Simulation summary

SrCa4O5 (R-3m) by an optimally tuned hybrid (PBE-based) → tuned share of exact exchange at short range 27.9 %, spread of the Wannier function that it's tuned on 1.25 Å²
Ho3Pd8Te4 (Pm-3m) by r2SCAN meta-GGA → formation energy -0.70 eV per atom
γ′-Fe3PdN by DFT (PBE) → formation energy -0.12 eV per atom
PO2 (R3) by r2SCAN+D4 → formation energy -1.91 eV per atom
Ni2ZrSi (P6_3/mmc) by r2SCAN+rVV10 (remark: the magnetic order is undecided) → largest atomic moment 0.10 μB, magnetisation 0.05 T, size of the spin polarisation at Fermi level 37 %, lead of parallel spins over the best other order 1 meV per magnetic atom
Fr2IBr5 (Cm) by r2SCAN+rVV10 → density 4.87 g/cm³
BaCdSbF (P4/nmm) by r2SCAN+rVV10 → volume 25.5 Å³ per atom; vs measured: volume 25.53 Å³/atom (200 K, diffraction)
cubic K2SiF6 by HSE06 hybrid DFT → calculated least direct gap 9.59 eV, density 2.66 g/cm³, energy above competing phases -64 meV/atom; vs measured: optical gap 9.6 eV (powder, 7.3 K, exciton peak in synchrotron VUV luminescence excitation spectrum), density 2.66 g/cm³ (cubic)